DFT results

Task: estimate the DFT-HSE06 result for triclinic HfZr₂CrC₄ [P1] (P1 order).
Answer: calculated band gap 0.00 eV

Task: estimate the HSE06+D3 result for rhombohedral CB₄Cl₆O [R3m] (at 0.5 GPa).
Answer: calculated band gap 5.37 eV

Q: What does DFT (LDA) give for cubic Zr₂Ru₆C [Fm3̄m]?
A: The calculated band gap is 0.00 eV.

In the lab, Mo3Ga (Pm-3n) shows a band gap of 0 eV (a metal, no gap).
Task: estimate the DFT-r2SCAN result for A15 Mo3Ga [Pm-3n].
Answer: calculated band gap 0.00 eV